Calculated properties

* TiAgAl6 in P-6m2: r2SCAN L* value 85, CIELAB red-green coordinate a* -1, CIE b* 2, CIELAB chroma 2
* C12H16CaK2N12O16 in C2/m: r²SCAN+rVV10 effective mass of holes at 18° to the bc-plane normal 8.9 m0, hole effective mass along the b axis 29 m0
* Ag3BiS3 in R3c: HSE06 computed band-gap energy 1.6 eV
* Mg6ZnGa in I4/mmm: r2SCAN worst-axis ρ_0λ 10.1 ×10⁻¹⁶ Ω m²
* ZnIn6Sn2 in C2/m: r2SCAN average net Bader charge per Zn atom -0.02 e, average net Bader charge per In atom 0.05 e, average net Bader charge per Sn atom -0.15 e
* LaCu2GeP in P4/nmm: r2SCAN PDOS(E_F) of lanthanum 5d orbitals per eV per atom of La 0.12, PDOS(E_F) of lanthanum 4f orbitals per eV per atom of La 0.029, PDOS(E_F) of copper 3d orbitals per eV per atom of Cu 0.040, PDOS(E_F) of germanium 4s orbitals per eV per atom of Ge 0.038, PDOS(E_F) of germanium 4p orbitals per eV per atom of Ge 0.14, PDOS(E_F) of phosphorus 3p orbitals per eV per atom of P 0.058
* Sr2RhPt3Sb4 in P-4m2: r2SCAN ΔE_f -0.8 eV/atom
* Mg2Ni3Ir in P63/mmc: r2SCAN L* value 82, CIELAB red-green coordinate a* 1, CIE b* 2, CIELAB chroma 3
* Fe2Rh5Ir2 in P-1: r2SCAN per-atom electron population of the occupied Fe(3d) states 6.5, mean energy of the filled iron 3d states measured from the Fermi level -3.52 eV, per-atom electron population of the occupied Rh(4d) states 8.2, mean energy of the filled rhodium 4d states measured from the Fermi level -3.07 eV, per-atom electron population of the occupied Ir(5d) states 7.9, mean energy of the filled iridium 5d states measured from the Fermi level -3.64 eV
* Bi4MnSe7 in Cm: r²SCAN+rVV10 shortest Mn–Se bond length 2.59 Å, shortest Bi–Se bond length 2.76 Å
* Y5Pd4Si6 in Immm: r2SCAN unscreened Drude plasma frequency ħω_p 2.27 eV, minimum unscreened plasma energy over polarizations 1.47 eV, energy of the lowest-lying plasmon 15.95 eV, solar absorptance α_s (opaque) 52 %, visible light transmittance of a 10 nm film 26 %, spectral width of the indefinite-permittivity range 0.00 eV
* C6H12O14P2Zn in P-1: r²SCAN+rVV10 shifted to the HSE06 gap long-wavelength refractive index 1.64, electronic dielectric constant 2.69, refractive index n (λ = 589 nm) 1.66, Δn (long-wavelength limit) 0.219, birefringence Δn at 589 nm 0.244, Abbe's number 41
* Ta2V4Ga3C3 in C2/c: r2SCAN per-atom electron population of the occupied Ga(4p) states 2.3, mean energy of the filled gallium 4p states measured from the Fermi level -3.63 eV, per-atom electron population of the occupied C(2p) states 3.3, mean energy of the filled carbon 2p states measured from the Fermi level -4.88 eV
* Heusler Co2MnGe: r2SCAN per-atom electron population of the occupied Co(3d) states 8.0, mean energy of the filled cobalt 3d states measured from the Fermi level -1.98 eV, per-atom electron population of the occupied Mn(3d) states 5.8, mean energy of the filled manganese 3d states measured from the Fermi level -2.41 eV, per-atom electron population of the occupied Ge(4s) states 1.4, mean energy of the filled germanium 4s states measured from the Fermi level -10.07 eV
* C6H8N2O4 in P21/c: r²SCAN+rVV10 average volume per atom 9 Å3/atom [lab value: volume 10.45 Å³/atom (180 K, diffraction)]
* CrMnRuGe in F-43m: r2SCAN absorptive part of the interband relative permittivity at 0.5 eV 24, absorptive part of the interband relative permittivity at 0.75 eV 8.9, absorptive part of the interband relative permittivity at 1 eV 7.7, absorptive part of the interband relative permittivity at 1.25 eV 9.6, absorptive part of the interband relative permittivity at 1.5 eV 18, absorptive part of the interband relative permittivity at 2 eV 19